Relaxed structures from a DFT study of interstitial Pd in RuSi (P213)

They can include metastable forms and reference structures, such as a clean host or a free molecule. Learned potentials proposed many of the starting structures, and made any amorphous part.

A periodic cell (PdRu36Si36, charge +1, net moment 3 μB), relaxed in DD-RSH-CAM with forces of up to 0.12 eV/Å left:
73
Lattice="0 -4.7051 -9.4102 -9.4102 0 4.7051 -4.7051 9.4102 0" pbc="T T T"
Ru -5.259 2.9 -7.659
Si -2.83 -2.799 -7.462
Si -5.045 -4.386 -6.732
Si -5.137 0.39 -6.685
Si -5.161 5.088 -6.671
Ru -7.547 -0.544 -6.567
Ru -2.935 -0.575 -6.467
Ru -7.588 4.132 -6.53
Ru -6.308 -3.101 -5.425
Si -9.482 -1.691 -5.384
Ru -1.803 -2.938 -5.255
Ru -11.214 1.804 -5.269
Ru -6.429 1.883 -5.314
Si -4.254 -1.995 -5.105
Si -9.008 2.823 -5.124
Si -4.264 2.771 -5.085
Si -1.925 -0.436 -4.288
Si -11.351 4.241 -4.335
Si -6.611 4.264 -4.306
Ru -8.865 -4.22 -4.202
Si -11.382 -0.357 -4.234
Si -6.385 -0.075 -4.231
Ru -8.904 0.677 -4.174
Pd -7.782 -1.702 -4.073
Ru -4.115 0.549 -4.139
Ru -8.791 5.202 -4.138
Ru -4.154 5.248 -4.13
Ru -10.097 -1.859 -2.883
Ru -5.236 -1.876 -2.895
Ru -10.002 2.92 -2.902
Ru -5.26 2.888 -2.89
Ru -5.271 7.594 -2.921
Si -12.19 1.92 -2.761
Si -2.795 1.942 -2.793
Si -7.469 6.6 -2.766
Si -7.477 1.931 -2.736
Si -7.548 -3.049 -2.415
Si -9.821 0.393 -1.936
Si -5.118 0.356 -1.904
Si -9.781 5.101 -1.931
Si -5.109 5.09 -1.934
Ru -2.922 -0.622 -1.811
Ru -12.339 4.1 -1.767
Ru -7.604 4.109 -1.774
Ru -2.896 4.147 -1.776
Ru -7.59 -0.553 -1.686
Ru -1.887 1.709 -0.633
Ru -11.198 1.758 -0.573
Ru -6.481 6.463 -0.576
Ru -6.49 1.772 -0.55
Ru -11.159 6.419 -0.464
Si -9.03 -1.943 -0.399
Si -8.997 2.748 -0.437
Si -4.288 2.734 -0.447
Si -8.974 7.428 -0.426
Si -4.291 7.473 -0.445
Si -11.377 4.25 0.437
Si -6.617 4.267 0.417
Si -6.639 8.94 0.373
Si -6.641 -0.424 0.463
Ru -4.139 0.507 0.52
Ru -8.848 0.576 0.577
Ru -8.812 5.251 0.557
Ru -4.139 5.269 0.554
Ru -9.987 2.911 1.747
Ru -5.213 2.884 1.734
Ru -9.946 7.571 1.787
Si -7.427 1.929 1.913
Si -12.174 6.613 1.94
Si -7.433 6.623 1.906
Si -9.795 5.184 2.734
Si -9.808 0.371 2.773
Ru -12.314 8.799 2.861
